When Li3Cr2O5 [C2] is calculated with r2SCAN, the magnetic moment is 0.0 μB/atom.
When trigonal CaLa3CI3 [P-31m] is calculated with r²SCAN+rVV10, the formation energy is -1.1 eV/atom.
When orthorhombic Sm3Tl5 [Cmcm] is calculated with PBEsol with Hubbard-I f levels, the theoretical gap in the Hubbard-I limit, where it is zero or a 4f level sets it is 0.0 eV.
When orthorhombic Ca2MoCl6 [Imma] is calculated with r²SCAN+U, the formation energy is -2.1 eV/atom.
When FeTc2O4 [Imm2] is calculated with r2SCAN, the volume is 11 Å³/atom.
We ran r²SCAN+U on tetragonal PuVO4 [I41/a] and found that its volume is 13 Å³/atom.
When cubic CaAu [Pm-3m] is calculated with r2SCAN, the magnetic moment is 0.0 μB/atom.
We ran r2SCAN on orthorhombic ZrIrSi [Pnma] and found that its density is 10.75 g/cm³, its energy above competing phases is -117 meV/atom, its cohesive energy is 7.03 eV/atom and its states at Fermi level is 0.56 per eV per atom.
When monoclinic CrPS4 [C2/m] is calculated with r²SCAN+rVV10, the density is 2.89 g/cm³, the energy above competing phases is -61 meV/atom and the cohesive energy is 3.89 eV/atom. In the lab, CrPS4 (C2) shows a density of 2.88 g/cm³ (directly measured density).
When cubic Mn3Si [Pm-3n] is calculated with r2SCAN, the formation energy is -0.2 eV/atom. As measured, Mn3Si (Fm-3m) has a formation enthalpy of -136.8 kJ/mol.
When trigonal K2Al2As2O7 [P-3m1] is calculated with r²SCAN+rVV10, the shear modulus is 30 GPa and the Young's modulus is 78 GPa.
We ran PBEsol, harmonic on cubic PrMgPb6 [Fm-3m] (element: Mg) and found that its lowest optical phonon at Γ (negative if imaginary) by PBEsol is 25 cm⁻¹, its highest phonon at Γ without the LO shift by PBEsol is 125 cm⁻¹, its lowest phonon among the waves that double the cell (negative if imaginary) by PBEsol is 22 cm⁻¹, its most imaginary phonon (negative, or 0 if there is none) by PBEsol is 0 cm⁻¹, its top of the phonon spectrum by PBEsol is 125 cm⁻¹ and its mean phonon frequency by PBEsol is 65 cm⁻¹.
When Li2CrO3 [P2/c] is calculated with r²SCAN+U, the largest atomic moment is 1.55 μB, the magnetisation is 0.00 T and the lead of parallel spins over the best other order is -35.6 meV per magnetic atom.
When AgPbSF [P4/nmm] is calculated with HSE06, the theoretical least direct gap is 2.64 eV.
When trigonal Th2(CN2)N2 [P-3m1] is calculated with HSE06, the theoretical least direct gap is 3.14 eV.
We ran PBE on double perovskite Ba2CoWO6 and found that its volume is 14 Å³/atom. Experiment gives it a volume of 13.33 Å³/atom (diffraction).
We ran HSE06 on cubic Ra2BaTeO6 [Fm-3m] and found that its theoretical least direct gap is 5.02 eV.
When cubic BaLaTl2 [Fm-3m] is calculated with r²SCAN+rVV10 (remark: metallic, and in good metals electrons carry most of the heat), the Debye mean of the sound speeds is 1.52 km/s, the highest sound speed in any direction is 2.99 km/s, the lowest sound speed in any direction is 0.96 km/s, the acoustic impedance of a polycrystal is 22.6 MRayl and the least lattice thermal conductivity at 300 K by Cahill's model is 0.29 W/(m K).
We ran r2SCAN on monoclinic NiCo3S4 [C2] and found that its largest atomic moment is 2.12 μB, its magnetisation is 0.08 T and its lead of parallel spins over the best other order is -88.9 meV per magnetic atom.
When CsAgBr3 [I4/mcm] is calculated with r2SCAN, the volume is 32 Å³/atom.
We ran r2SCAN on tetragonal LiOsMoO6 [P42nm] and found that its formation energy is -1.7 eV/atom.
We ran r2SCAN on cubic TiFe2Ir [F-43m] and found that its magnetic moment is 1.2 μB/atom.
We ran r²SCAN+rVV10 on orthorhombic Th2AsTeCl3 [Cmcm] and found that its density is 7.13 g/cm³ and its cohesive energy is 5.13 eV/atom.
We ran HSE06 on rhombohedral NaCu3Te2 [R-3m] and found that its theoretical least direct gap is 1.03 eV, its density is 6.15 g/cm³ and its energy above competing phases is 28 meV/atom.
When tetragonal MnCr2O6 [P42/mnm] is calculated with PBE, the bulk modulus is 229 GPa.
We ran PBE on trigonal GeO2 [P-3m1] and found that its formation energy is -1.5 eV/atom. In the lab, GeO2 (phase not stated) shows a formation enthalpy of -551 kJ/mol, or -1.9 eV/atom (298 K).
We ran r2SCAN on senarmontite (Sb2O3) and found that its volume is 18 Å³/atom. Experimentally, it has a volume of 17.10 Å³/atom (diffraction).
We ran PBE on rhombohedral Y2Os5B2 [R-3m] and found that its volume is 15 Å³/atom.
We ran HSE06 on ZnGe(PO4)2 [C2/m] and found that its theoretical least direct gap is 5.64 eV, its density is 4.12 g/cm³ and its energy above competing phases is 36 meV/atom.
When orthorhombic MnIr2Al4 [Immm] is calculated with r2SCAN, the volume is 15 Å³/atom.
When monoclinic Tl2HgO2 [C2/m] is calculated with r²SCAN+rVV10, the energy above competing phases is -4 meV/atom.
When LiMn2ReO6 [R3] is calculated with r2SCAN, the formation energy is -2.0 eV/atom.